Within PBE+D3(BJ), CsPbBr3 (Pnma) is found to have a calculated bandgap energy of 2.82 eV. The (001) face of monoclinic CuAu2 (C2/c) (slab thickness = 6.8 Å) was studied in DFT (LDA), where its calculated bandgap energy equals 0.00 eV. tetragonal Tl4In4ICl3Br4 (I4mm) was studied in PBE0@PBE, where its calculated bandgap energy equals 2.94 eV. tetragonal Sr2SeS (P4/mmm) was studied in DFT-PBE, where its calculated bandgap energy equals 2.35 eV. Within HSE06+D3(BJ), the (11-20) surface of Ga2SiTe (P3m1) (4.1 Å film) is found to have a calculated bandgap energy of 2.00 eV. Within DFT-PBEsol, orthorhombic NiCuZn2 (Pmmm) is found to have a calculated bandgap energy of 0.00 eV. The (110) face of cubic TaWMo2 (Fm-3m) (slab thickness = 4.5 Å) was studied in r²SCAN+rVV10, where its calculated bandgap energy equals 0.00 eV. orthorhombic calcium hafnate (Pnma) was studied in HSE06@PBE, where its calculated bandgap energy equals 6.47 eV. Within AM05, the (11-20) face of rhombohedral CdHgSeTe (R3m) (slab thickness = 6.7 Å) is found to have a calculated bandgap energy of 1.24 eV. Within HSE06@PBE, the (11-20) face of rhombohedral CdZnSe2 (R3m) (slab thickness = 4.1 Å) is found to have a calculated bandgap energy of 3.05 eV. In the lab, bulk CdZnSe2 (alloy, F-43m) shows a band gap of 2.1 eV (experimental value quoted from Adachi's 2009 compilation). Within DFT-r2SCAN, monoclinic InAlPSb (Pm) is found to have a calculated bandgap energy of 0.51 eV. Within DFT-HSE06, Sn2Ge2S3Te (Pm) is found to have a calculated bandgap energy of 0.70 eV. Within r²SCAN+rVV10, a film with its surfaces parallel to the (10-10) planes of Sc2AlN3 (t_film ≈ 8 Å, surface ∥ parent {211}_cubic, outermost Sc → Y) is found to have a calculated bandgap energy of 0.64 eV. Within HSE06@PBE, a 2D form of monoclinic MoSTe (Cm) (layer number N = 1) is found to have a calculated bandgap energy of 1.77 eV. Within DFT-PBE, the (11-20) face of trigonal magnesium phosphide (P-3m1) (slab thickness = 12.4 Å) is found to have a calculated bandgap energy of 0.96 eV. In experiments on bulk Mg3P2 (Ia-3), the band gap is 1.6 eV (approximate value). β-manganese monoboride was studied in rev-vdW-DF2, where its calculated bandgap energy equals 0.00 eV. Measurements on it find a band gap of 0 eV (a metal, no gap). Within DFT (LDA), a sheet of PbZnTe2 (P63mc) (2 layers) is found to have a calculated bandgap energy of 0.77 eV. Within DFT-HSE06, triclinic ScInGa2Al4O12 (P1) is found to have a calculated bandgap energy of 5.15 eV. Within rev-vdW-DF2, a 2D form of monoclinic Ge2SSe (P21/m) (layer number N = 1) is found to have a calculated bandgap energy of 1.31 eV. When bulk Ge2SSe (alloy, Pnma) is measured, the band gap is 1.28 eV (optical absorption). The (311) surface of Ag (Fm-3m) (12.5 Å film) was studied in DFT-PBE, where its calculated bandgap energy equals 0.00 eV. In experiments on bulk Ag (Fm-3m), the band gap is 0 eV (a metal, no gap). A 2D form of orthorhombic W2S3Se (Pmn21) (number of layers: 3) was studied in PBE+rVV10L, where its calculated bandgap energy equals 0.83 eV. Within DFT-PBE, cubic Al3Au (Pm-3m) is found to have a calculated bandgap energy of 0.00 eV. Within rev-vdW-DF2, a 2D form of hexagonal WSeTe (P63mc) (layer number N = 1) is found to have a calculated bandgap energy of 1.41 eV. Within revPBE+SOC, a film with its surfaces parallel to the (101) planes of AgIn2 (thickness of about 9 Å, with substitution of the outermost In by Mg) is found to have a calculated bandgap energy of 0.00 eV.